ordered Hf0.5Ti0.5O2 (P2/c) by r²SCAN (remark: doubtful: it includes the strain energy of another functional's geometry) -> E_form -3.53 eV/atom; vs expt.: HfTiO4 (orthorhombic alpha-PbO2 type, disordered, Pbcn): formation enthalpy = -2034 kJ/mol (powder, 298 K, oxide-melt solution calorimetry with tabulated oxide enthalpies)
SnSiO4 (Pmn21) by MACE-MPA-0 (machine-learned potential) -> E_form -2.16 eV/atom
RbBSe3 (P21/c) by GGA-PBE (remark: doubtful: it includes the strain energy of another functional's geometry) -> E_form -0.54 eV/atom
YInZn2Si2N6 (P1) by r2SCAN+rVV10 (remark: doubtful: it includes the strain energy of another functional's geometry) -> E_form -1.02 eV/atom